Calculations on Ni$_{\mathrm{Ir}}$ (next to 12 Ir) in Ir$_{3}$Rh (space group P4/mmm) (1 in every 24 substituted) with HSE yield a density of states within about 0.4 eV of the Fermi level of 0.768 states/eV per atom.

When V2O5 (Pmmn) is measured, the volume is 12.80 Å³/atom (292 K, diffraction). Calculations on alpha-vanadia (space group Pmmn) with PET-OMAD-S+D3(BJ) (machine-learned potential) (remark: doubtful: it relaxed to a cell whose proportions differ from the given one's by over 8%) yield a volume of 12.1 Å³ per atom.